DFT results

The (110) facet of chalcopyrite cadmium germanium arsenide (I-42d, no. 122) (8.4 Å thick) was studied in DFT (LDA) (remark: doubtful: it includes the strain energy of another functional's geometry), where its E_surf equals 0.7 J m-2. Within DFT-PBE, neutral V_As in orthorhombic K2CuAs (Cmcm, no. 63) (32-atom simulation cell) is found to have an average displacement of first-nearest-neighbor atoms away from the defect site of -0.046 Å and a largest displacement magnitude among host-lattice atoms of 0.322 Å. Within DFT-PBEsol, Hf_Sn in 2H-tin disulfide (P-3m1, no. 164) (1 of 9 replaced) (remark: doubtful: it includes the strain energy of another functional's geometry) is found to have a ΔE_sub of -2.8 eV. Within DFT-PBE, the (11-20) surface of GaAl3N4 (R-3m) (4.4 Å film) is found to have an E_surf of 2.9 J m-2. The (110) facet of potarite (PdHg) (12.7 Å thick) was studied in DFT-PBEsol (remark: doubtful: it includes the strain energy of another functional's geometry), where its E_surf equals 1.0 J m-2. Within DFT-PBE, monoclinic Ta3Nb3S4O4 (Pm, no. 6) is found to have a ΔH_f of -1.4 eV/atom. Neutral V_Al (site 3 of 4) in rhombohedral InAlP2 (R3m, no. 160) (48-atom supercell, elemental reference states) was studied in PBE+D3(BJ) (remark: doubtful: it includes the strain energy of another functional's geometry), where its formation enthalpy equals 5.1 eV. A 2D sheet of monoclinic Hf4ZrSe10 (C2/m, no. 12) (2 ML) was studied in r2SCAN+D3(BJ) (remark: doubtful), where its average electron effective mass equals 0.41 mₑ. Within DFT-PBEsol, rhombohedral In2NbVO6 (R-3, no. 148) is found to have a ΔH_f of -1.9 eV/atom. Within DFT (LDA), tetragonal magnesium sulfide (P42/mnm, no. 136) is found to have an average electron effective mass of 0.26 mₑ. Neutral V_Sn in zincblende tin carbide (32-atom simulation cell) was studied in DFT-HSE06 (remark: doubtful), where its cell spin magnetic moment equals 3.998 μB. Zn_Al in orthorhombic GaAlN2 (Pmc21, no. 26) (1 of 8 replaced) was studied in PBE+D3 (remark: doubtful: the moment doesn't fit the electron count, so bands are partly filled on this k-mesh), where its cell spin magnetic moment equals 0.734 μB and its highest spin magnetic moment among all atomic sites equals 0.093 μB. Within DFT-PBEsol, monoclinic Sc3InGa2N6 (Cm, no. 8) is found to have a mean atomic volume of 11 Å3/atom. Measurements on Ag (P63/mmc) find a = 2.93, c = 4.79 Å (diffraction). Measurements on Ag (Fm-3m) find a density of 10.5 g/cm³ (bulk). hcp silver was studied in DFT-PBEsol, where its a-axis length equals 2.865 Å, its lattice parameter c equals 4.695 Å, its ρ equals 10.73 g cm⁻³, its average nearest-neighbor distance ⟨d_NN⟩ equals 2.865 Å and its minimum interatomic distance equals 2.865 Å. In_Pb (8-fold site) in shandite (Ni3Pb2S2) (1 of 8 replaced) was studied in r2SCAN+rVV10, where its theoretical energy gap between occupied and unoccupied states equals 0.000 eV. Within DFT-r2SCAN, the (010) facet of monoclinic HfTiS4 (Pc, no. 7) (6.2 Å thick) is found to have an electron affinity (EA) of 5.4 eV. The (10-10) facet of trigonal Pt2CuAl6 (P-3m1, no. 164) (7.2 Å thick) was studied in DFT-PBEsol (remark: doubtful: it includes the strain energy of another functional's geometry), where its E_surf equals 1.7 J m-2. Within DFT-r2SCAN, Br_S in a sheet of tungsten disulfide (1 of 24 replaced) (remark: doubtful) is found to have an E_vac − E_F of 4.1 eV. Within DFT-r2SCAN, N substituting for O (next to 2 Ta) in Pb2ZrTaO6 (P4/mmm) (4.17% N) is found to have a mean density of states in a window of roughly ±0.4 eV centred on E_F of 0.346 states/eV per atom. Within DFT-PBEsol, SnPb2SiO8 (P2) is found to have a mean bond length at the Pb site for 6-fold coordination of 2.198 Å. The (010) facet of monoclinic barium disulfide (C2/c, no. 15) (9.6 Å thick) was studied in MACE-MPA-0+D3(BJ) (machine-learned potential), where its E_surf equals 0.8 J m-2. Within DFT-PBEsol, Al_Co (next to 3 Co, 4 Ge, 3 Ru and 1 Si) in trigonal Ru2Co5Ge2Si2 (P3m1, no. 156) (x_Al = 20%) (remark: doubtful: the cells may differ in a second way, such as a distortion that only some of them made, so their differences needn't come from the stated change) is found to have a ⟨d⟩ from the doped site to its 11 NNs of 2.777 Å. Within PBE+D3(BJ), monoclinic Ga3Al2P5 (Cm, no. 8) is found to have a mean atomic volume of 21 Å3/atom. Within DFT-PBE, Ga_Sn (site 2 of 2) in orthorhombic Ag5InSn2 (Pmm2, no. 25) (x_Ga = 25%) is found to have an a-axis length of 4.801 Å, a unit cell dimension b of 6.394 Å, a lattice parameter c of 5.266 Å, a ⟨d⟩ from the doped site to its 12 NNs of 2.982 Å and a volume change per atom of -2.236 %.